First-principles data

GaNbO3 [R32] | the learned potential PET-MAD, at its own relaxed structure and not DFT's | volume V after geometry optimisation with a machine-learned force field 10.64 A^3/atom | formation energy ΔE_f with structures relaxed and evaluated by a machine-learned interatomic potential -2.128 eV/atom | MLIP energy above competing phases (MLIP-relaxed structures) 253 meV per atom
Co3O2(BO3) ludwigite | r²SCAN+U | largest atomic magnetic moment 2.57 μ_B | μ_0M 0.42 T | E(lowest non-FM order) − E(FM) -18 meV per magnetic atom [lab value: ordered moment = 3.8 μB (for Co, the largest of four cobalt sites, at a low temperature, by neutron diffraction)]
Ag5SbPON [P-1] | r²SCAN+rVV10 | ρ 7.81 g/cm³ | E_hull (compound itself excluded from the hull) 77 meV per atom | cohesive energy 3.68 eV/atom | total density of states (TDOS) at E_F 0.20 per eV per atom
PtVSbS6 [P2/c] | r²SCAN+rVV10 | largest atomic magnetic moment 1.48 μ_B | μ_0M 0.00 T | E(lowest non-FM order) − E(FM) -74 meV per magnetic atom
Zn2CoMnO4 [Pc] | r²SCAN+U | atomic volume 12.2 A^3/atom
TiSiOF6 [P2_1] | r²SCAN+rVV10 | ρ 2.88 g/cm³ | E_hull (compound itself excluded from the hull) 19 meV per atom | cohesive energy 5.46 eV/atom
In12P10S3 [Cc] | HSE06, with r²SCAN's spin-orbit correction | calculated cell absorber E_g 1.53 eV
YNiHfN3 [Imm2] | r2SCAN | atomic volume 11.4 A^3/atom
MgVBe2 [Pmm2] | r2SCAN | atomic volume 13.7 A^3/atom
Zn6Fe23O40 [Cm] | r²SCAN+U | largest atomic magnetic moment 4.01 μ_B | μ_0M 1.17 T | E(lowest non-FM order) − E(FM) -72 meV per magnetic atom
C14H6N6Se [P-1] | r²SCAN+D4 | shear elastic modulus 7 GPa | E-modulus 17 GPa
Fe2MoO6 [Cmc2_1] | HSE06 | magnetic moment per atom 0.00 μB/atom
CaAgCuCl4 [P21] | r2SCAN | ρ 3.48 g/cm³ | E_hull (compound itself excluded from the hull) 28 meV per atom | cohesive energy 3.51 eV/atom
BaMn3S4 [R-3m] | r2SCAN | magnetic moment per atom 0.00 μB/atom
Zr2Mn5Sn3 [P3m1] | r2SCAN | atomic volume 18.5 A^3/atom
Na2MgPb (100) [Cmcm] | r2SCAN | E_vac − E_F 2.90 eV
CuPt-ordered Ga2SbAs [R3m] | HSE06 | calculated E_g (direct) 0.10 eV [lab value: GaAs0.5Sb0.5 (alloy, F-43m): band gap = 0.81 eV]
MoNiIrSi2 [Pnma] | r2SCAN | atomic volume 12.9 A^3/atom
La4SbO4I [C2/m] | G0W0 with the Bethe-Salpeter equation (from r²SCAN) | lowest direct excitonic transition energy from G₀W₀ and the Bethe–Salpeter equation 1.03 eV | calculated excitonic binding energy entering the optical bandgap 0.22 eV
HfNbSi2 [P1] | r2SCAN | atomic volume 16.5 A^3/atom
Sc5C3As [Pnnm], ISPIN = 1 | r2SCAN | ΔE_f -0.82 eV/atom
BaCuO2 (barium cuprate) [P4_2/mmc] | r²SCAN linear response, Monte Carlo | Néel temperature from linear-response theory 286 K
K2CuTiO4 (101) [P-4n2] | r²SCAN+rVV10 (remark: may be polar) | E_surf 0.49 J m⁻²
IrCuSi2 [Pmc2_1] | r2SCAN | calculated E_gap 0.00 eV
Mn2Ga2Al2Te7Se [Pm] | HSE06 | calculated E_g (direct) 1.22 eV
AlVO4-type AlPO4 [P-1] | HSE06 | calculated E_g (direct) 7.86 eV
Mn2O(PO4) [C2/c] | r²SCAN+U | maximum altermagnetic spin splitting 0.29 eV | avg. altermagnetic splitting ΔE_avg 0.067 eV | stabilization energy of the best altermagnetic state over the best non-altermagnetic state 0.0 meV per magnetic atom
Cu2NbO3 [P4/nmm] | r2SCAN | ΔE_f -1.46 eV/atom
Cu3SiO5 [P21/m] | r2SCAN (remark: the magnetic order is undecided) | magnetic moment per atom 0.00 μB/atom
TlMg2OsO6 [C2] | PBE0 | ΔE_f -1.61 eV/atom
ScW4B [Cmcm] | r2SCAN | ρ 14.77 g/cm³ | E_hull (compound itself excluded from the hull) 141 meV per atom | cohesive energy 7.10 eV/atom | total density of states (TDOS) at E_F 0.41 per eV per atom
BaYZrPdAu [Cmcm] | r2SCAN | atomic volume 29.0 A^3/atom